With r2SCAN+rVV10, we obtain for CsPd2AuSe4 [No. 65] a crystallographic density D_x of 5.92 g/cm3, a signed distance to the hull of all other phases (positive above) of 49 meV atom⁻¹ and an atomization energy per atom of 3.55 eV atom⁻¹.
With r2SCAN, we obtain for Li2BaO2 [No. 62] a crystallographic density D_x of 4.86 g/cm3, a signed distance to the hull of all other phases (positive above) of 83 meV atom⁻¹ and an atomization energy per atom of 4.39 eV atom⁻¹.
With r2SCAN+rVV10, we obtain for Y4Bi2Te3 [No. 166] a crystallographic density D_x of 6.35 g/cm3, a signed distance to the hull of all other phases (positive above) of 96 meV atom⁻¹ and an atomization energy per atom of 4.68 eV atom⁻¹.
With r2SCAN, we obtain for LuOs [No. 221] a crystallographic density D_x of 16.56 g/cm3, a signed distance to the hull of all other phases (positive above) of 184 meV atom⁻¹, an atomization energy per atom of 6.42 eV atom⁻¹ and an electronic DOS g(E_F) of 1.18 per eV per atom.
With PBE, we obtain for Li2BaSiTe4 [No. 121] a net magnetic moment μ of 0.00 μ_B/atom.
Calculations on Co5Pt [No. 189] with r2SCAN yield a computed energy gap of 0.00 eV.
With PBE, we obtain for La2NiAs2 [No. 72] a V/N of 24.7 A^3/atom.
Calculations on ScUO4 [No. 166] with PBEsol yield a V/N of 11.5 A^3/atom.
With r2SCAN+U, we obtain for Tl3MoBr5 [No. 12] a net magnetic moment μ of 0.00 μ_B/atom.
With an independent-particle absorption spectrum (r2SCAN, shifted to HSE06's gap), we obtain for Cs2NaMoF6 [No. 225] (gap: HSE06, wavelength: 589, thickness: 500) a computed blueshift of the optical absorption onset from the electronic band gap of 0.10 eV, a variation of the optical absorption onset with polarisation of 0.02 eV, an absorption coefficient at 589 nm of 0.00 per μm, a maximum theoretical power conversion efficiency (PCE) of a solar absorber layer 500 nm thick of 0.0 %, a refractive index n (λ = 589 nm) of 1.56 and an optical anisotropy Δn (589 nm) of 0.000.
Calculations on Cs2AgI [No. 225] with r2SCAN+rVV10 yield a net magnetic moment μ of 0.00 μ_B/atom.
With HSE06, we obtain for Ba2AcBiO6 [Fm-3m] a formation enthalpy of -2.30 eV atom⁻¹.
Calculations on Ca2LuTaO6 [P21/c] with r2SCAN yield a formation enthalpy of -3.48 eV atom⁻¹.
With HSEsol, we obtain for Li3PSe4 [I-42m] a net magnetic moment μ of 0.00 μ_B/atom.
Calculations on Li5AuAs2 [No. 194] with r2SCAN yield a V/N of 16.9 A^3/atom.
Calculations on EuCuBi [P63/mmc] with r2SCAN yield a shear elastic modulus of 31 GPa and a Young's modulus (Y) of 77 GPa.
Calculations on VO2 [No. 29] with r2SCAN+U yield a crystallographic density D_x of 4.69 g/cm3 and a signed distance to the hull of all other phases (positive above) of -16 meV atom⁻¹. As measured, VO2 (P21/c) has a density of 4.65 g/cm³.
Calculations on CdI2-type VCl2 [No. 164] with HSE06 yield a net magnetic moment μ of 0.00 μ_B/atom.
With HSE06, we obtain for Lu3AuO6 [No. 12] a computed energy gap of 3.25 eV.
With r2SCAN+D4, we obtain for NbBr2Cl2 [Cm] a crystallographic density D_x of 3.89 g/cm3.
Calculations on MnF2 [Pbcn] with r2SCAN yield a crystallographic density D_x of 4.03 g/cm3, a signed distance to the hull of all other phases (positive above) of -212 meV atom⁻¹ and an atomization energy per atom of 4.56 eV atom⁻¹. In the lab, it shows a density of 3.99 g/cm³ (orthorhombic high-pressure phase (II), X-ray density, X-ray diffraction). In the lab, MnF2 (P42/mnm) shows a cohesive energy of 294.8 kcal/mol, or 4.261 eV per atom.
With r2SCAN+D4, we obtain for P4N3Cl11 [No. 1] a formation enthalpy of -0.75 eV atom⁻¹.
With r2SCAN, we obtain for NiBe [No. 227] a shear elastic modulus of 43.4 GPa and a Young's modulus (Y) of 121 GPa. As measured, NiBe (Pm-3m) has a Young's modulus of 186 GPa.
Calculations on AuAlS2 [No. 122] with r2SCAN+rVV10 yield a formation enthalpy of -0.69 eV atom⁻¹.